Crystal, Symmetry, Case, Method, Remark, Result, experimental value
B1 InAs, -, -, PET-OMat-S (machine-learned potential), without LO-TO splitting, highest Γ-point phonon frequency 94 cm^-1, "InAs (F-43m): highest zone-centre phonon 217 cm⁻¹ (at room temperature, by Raman scattering)"
Nb5HfN6, "P-6m2, hexagonal", "uniaxial ε_[11-20] = +2.4%, ε⊥ = 0", optB86b-vdW, -, density of states N(E) averaged over approximately EF ± 0.4 eV 0.258 states/eV per atom, -